rock-salt CaO (Fm-3m), wavelength: 157, thickness: 2000, diameter: 50, bias: 3, gap: G0W0, bands: semilocal by AMSET (on r2SCAN's bands) -> electron mobility (μe) in the PD 64.2 cm²/(V s), photodiode hole mobility μh 16.4 cm²/(V s)
rhombohedral hafnium niobium nitride Hf6NbN7 (No. 148) by anisotropic Eliashberg theory in r2SCAN -> superconducting transition temperature from anisotropic Eliashberg theory with the r2SCAN functional 17.3 K
SiO2 (P212121) by r2SCAN meta-GGA -> m*_DOS,e 0.56 mₑ, m*_DOS,h 7.91 mₑ, minimum energy separation to the next conduction band for states near the CBM 0.00 eV, electron effective mass in the lightest direction 0.54 mₑ, effective electron mass mn* in the direction of largest mass 0.56 mₑ, absolute CBM offset between spin channels 0.00 eV [measured: SiO2 (amorphous): electron mass 0.5 m_e (film, tunnelling effective mass, thermally grown thin oxide, Fowler-Nordheim tunnelling)]
CdZn7Se8 (F-43m) by r2SCAN meta-GGA -> r2SCAN-BTE κl ∥ a at room temperature 9.18 W/mK, lattice thermal conductivity along the b axis at room temperature (BTE, r2SCAN) 9.18 W/mK, lattice thermal conductivity along the c axis at room temperature (BTE, r2SCAN) 9.18 W/mK, κ-weighted median phonon MFP (r2SCAN, BTE, 300 K) 130.5 nm, κL (avg., isotopically pure, 300 K, r2SCAN-BTE) 9.56 W/mK, four-phonon (4ph) share of scattering among the phonons responsible for heat transport at room temperature from the Peierls–Boltzmann equation in r2SCAN 16.0 %
trigonal ZnGeTeO6 (No. 149) by HSE06 hybrid DFT -> calculated Eg^dir 4.07 eV
α-phosphorus(V) nitride (No. 15) by r2SCAN meta-GGA -> K0 153 GPa [measured: P3N5 (Imm2): bulk modulus 116 GPa (powder, synchrotron XRD in a diamond anvil cell to 32.6 GPa)]
orthorhombic samarium indium sulfide SmInS3 (No. 62) by HSE06+D3 (remark: 4f levels left out) -> calculated Eg^dir 2.27 eV
tetragonal yttrium cobalt carbide Y2Co2C3 (No. 115) by r2SCAN meta-GGA -> ρ_calc 5.71 g cm⁻³, energy relative to competing phases 231 meV/atom, atomization energy per atom 5.94 eV/atom, density of states at the Fermi level 0.41 per eV per atom
orthorhombic indium gallium nitride InGa2N3 (No. 44) by r2SCAN+rVV10 -> K0 178 GPa
monoclinic Pt13As2S24 (No. 12) by HSE06 hybrid DFT -> calculated E_gap 1.11 eV
trigonal nickel beryllium silicide Ni5Be4Si2 (No. 164) by r2SCAN meta-GGA -> formation energy -0.46 eV/atom
rhombohedral HgSbAs (No. 160) by r2SCAN+rVV10 -> magnetic moment 0.00 μB per atom
tetragonal ordered Mg0.25Hg0.5Zn0.25Te (No. 121) by r2SCAN+rVV10 -> formation energy -0.46 eV/atom
rhombohedral Cu12MgAl3S15Cl (No. 160) by r2SCAN meta-GGA -> reflectance difference between polarizations at 555 nm 9 points
rhombohedral Tm3O4F (No. 166) by DFT (PBEsol) -> rigidity modulus 60 GPa, tensile modulus 161 GPa
tetragonal mercury zinc telluride Hg2ZnTe3 (No. 119), gap: HSE06, wavelength: 193, period: 100, width: 30, height: 150 by r2SCAN with the gap of HSE06, with independent particles -> n (film, λ = 193 nm) 1.96, extinction coefficient k of the film at 193 nm 2.06
trigonal magnesium hafnium vanadium nitride MgHfV2N4 (No. 164) by HSE06 hybrid DFT -> calculated E_gap 0.28 eV
tetragonal thallium cadmium oxide TlCd4O4 (No. 87) by DFT (PBEsol) -> magnetic moment 0.00 μB per atom
orthorhombic Lu-Ni-Cu-Al compound LuNi2Cu2Al (No. 65) by r2SCAN meta-GGA -> ρ(300 K) for 8 nm × 8 nm wire from r2SCAN 15.5 uOhm cm
tetragonal Al2SiO5 (No. 141) by r2SCAN meta-GGA -> ρ_calc 3.38 g cm⁻³, atomization energy per atom 6.45 eV/atom [measured: Al2SiO5 (andalusite, Pnnm): density 3.2 g/cm³]
monoclinic chromium(III) tantalate (CrTaO4) (No. 13) by r2SCAN+U -> highest magnetic moment on any atom 2.44 Bohr magnetons, μ_0M_s 0.00 T, lowest energy among non-FM spin configurations, referenced to FM -2 meV per magnetic atom
tetragonal CsNbO2F2 (No. 140) by r2SCAN meta-GGA -> mean atomic volume 17.6 Å^3/atom
Ag2HgSiTeS3 (Cm) by G₀W₀@r2SCAN, with spin-orbit coupling where it matters, at 300 K -> DOS mass of electrons mde from G0W0 quasiparticle bands 0.22 mₑ
tetragonal yttrium ruthenium silicide YRuSi3 (No. 107) by r2SCAN meta-GGA -> rigidity modulus 58 GPa, tensile modulus 151 GPa